DFT results

Formula; Space group; System; Method; Result; experiment
NbMoCN; P3m1; neutral Mo-on-Nb antisite, 36-atom cell; PBE; density of states within about 0.4 eV of the Fermi level 0.350 states/eV per atom; -
WC-type WN; -; (11-20) slab, 5.7 Å film; r2SCAN; work function 4.60 eV; WN (phase not stated): work function 5 eV (capacitor top electrode material)
Au4O3S3; C2; (100) slab, 8.6 Å film; LDA; "mean distance to the nearest neighbour 2.072 Å; distance between the film's outermost nuclei 8.302 Å; shortest distance between two atoms 1.924 Å"; -
CaHCl; P63/mmc; (11-20) slab, 3.8 Å film; PW91; ionization potential 5.46 eV; -
WMoN2; Pmc21; Ti substituting for Mo, 1 in 8; PBEsol; substitution energy -2.48 eV; -
Al5As3Sb2; C2; -; PBE+D3; "calculated widest gap near the Fermi level 1.313 eV; calculated gap between filled and empty levels 1.313 eV"; -
SnSi3C4; P-43m; phosphorus at the tin position (P_Sn), 1 in 4; PBEsol; substitution energy -1.40 eV; -
Ca2PdCd; Amm2; (010) slab, 4.2 Å film; PBE; surface energy 0.57 J/m2; -
alpha-GeSe; Pnma; sheet, 2 layers; rev-vdW-DF2; cleavage energy 0.50 J/m2; -
ferroelectric LiTaO3; R3c; (11-20) surface, 5.2 Å film; LDA; electron affinity 2.79 eV; -
Ba2CaB2O6; C2/m; -; PBEsol; "lattice constant a 9.647 Å; lattice constant b 5.423 Å; lattice constant c 6.603 Å; density 4.787 g/cm³; mean distance to the nearest neighbour 1.720 Å; β of the conventional cell 119.7 °"; a = 9.636, b = 5.432, c = 6.635 Å (crystal structure determination by diffraction, on the paper's own axes)
MgIn2; -; (010) film, about 9 Å thick ({001} on the underlying tetragonal axes); PBEsol; "lattice constant a 3.357 Å; lattice constant b 10.30 Å; mean distance to the nearest neighbour 3.170 Å; height between the outermost atoms 6.575 Å"; -